Compound & Space group & System & Functional & Remark & Result & observed \\
\hline
monoclinic HfWSiGe & P2$_{1}$/m & - & DFT (PBEsol) & - & average volume per atom 16.0 A^3/atom & - \\
trigonal Hg$_{2}$Al$_{3}$ & P-3m1 & - & DFT (PBEsol) & - & average volume per atom 20.8 A^3/atom & - \\
K4NiPdS4 & C2/m & -3.6% biaxial strain in the (001) plane, other dimensions held & MACE-MPA-0+D3(BJ) (machine-learned potential) & - & elastic strain energy 15.83 meV atom⁻¹; mean in-plane stress (negative in compression) -3.337 GPa & - \\
tetragonal Ge$_{9}$Sn & I-4 & under biaxial strain of +1.6% in the (001) plane & rSCAN & - & calculated VBM–CBM gap 0.00 eV & Ge0.9Sn0.1 (alloy, Fd-3m): smallest direct gap 0.53 eV (film, 59 nm, 82 K, photovoltage spectroscopy) \\
Gd2Rh3Al & R-3m & - & PBEsol+U+SOC & - & near-Fermi-level density of states (DOS, window half-width ≈ 0.2 eV) 0.439 states/eV per atom; max. atomic spin moment m$_{s}$ 6.895 Bohr magnetons; maximum absolute site-resolved orbital moment m$_{orb}$ 0.009 Bohr magnetons & - \\
hexagonal RbLiWO$_{4}$ & P6$_{3}$ & fixed RbLiCrO$_{4}$ cell & B1WC & - & calculated VBM–CBM gap 6.40 eV & - \\
CuNbMo14 & Cmmm & - & WC & - & near-Fermi-level density of states (DOS, window half-width ≈ 0.4 eV) 0.692 states/eV per atom & - \\
orthorhombic Ag$_{6}$O$_{2}$ClBr & Cmmm & - & DFT (r2SCAN) & doubtful & VRH shear modulus G 4.80 GPa; isotropic Young's modulus in the Voigt–Reuss–Hill (VRH) scheme 14.09 GPa; ν$_{VRH}$ 0.469; polycrystalline longitudinal elastic wave velocity v$_{l}$ 3.346 km s⁻¹; isotropic aggregate V$_{S}$ 0.814 km s⁻¹; Θ$_{D}$ (elastic) 105.2 K & - \\
Fe6CoNi5 & P2/m & at 3 GPa & DFT (r2SCAN) & - & net magnetization 1.78 μB/atom & - \\
hexagonal TiZnIn & P6$_{3}$/mmc & - & DFT (PBEsol) & - & heat of formation -0.15 eV atom⁻¹ & - \\
orthorhombic CaZn$_{2}$O$_{3}$ & Immm & - & optB88-vdW & - & compression modulus 129 GPa & - \\
trigonal Ba$_{6}$NiAu & P-31c & shear strain of +0.75% between the [1-100] and [0001] directions & DFT (r2SCAN) & - & average distance from each atom to its closest neighbor 3.138 Å; shortest Ni–neighbor distance in the first coordination shell 3.110 Å; longest Ni bond length in the first coordination shell 3.126 Å & - \\
tetragonal Sr$_{2}$TaO$_{4}$ & I4/mmm & [100] axis strained uniaxially by -1.5% & MS-B86bl & - & average volume per atom 14.8 A^3/atom & - \\
monoclinic C$_{10}$H$_{2}$I$_{2}$O$_{2}$S$_{2}$ & P2$_{1}$/c & pressure: 4.5 GPa & rVV10 & - & average volume per atom 13.3 A^3/atom & C10H2I2O2S2 (P21/c) at ambient pressure: volume 16.37 Å³/atom (93 K, diffraction) \\
cubic Rh$_{7}$Co & Fm-3m & - & HISS & not the ground state & near-Fermi-level density of states (DOS, window half-width ≈ 0.2 eV) 0.568 states/eV per atom; spin polarization P close to the Fermi level 12.12 %; VRH shear modulus G 150.4 GPa; isotropic Young's modulus in the Voigt–Reuss–Hill (VRH) scheme 379.6 GPa; elastic constant C$_{11}$ 409.7 GPa; elastic constant C$_{12}$ 192.9 GPa & - \\
rhombohedral Sn$_{3}$SbO$_{4}$F$_{3}$ & R3 & - & hybrid DFT (HSE06) & - & heat of formation -1.66 eV atom⁻¹ & - \\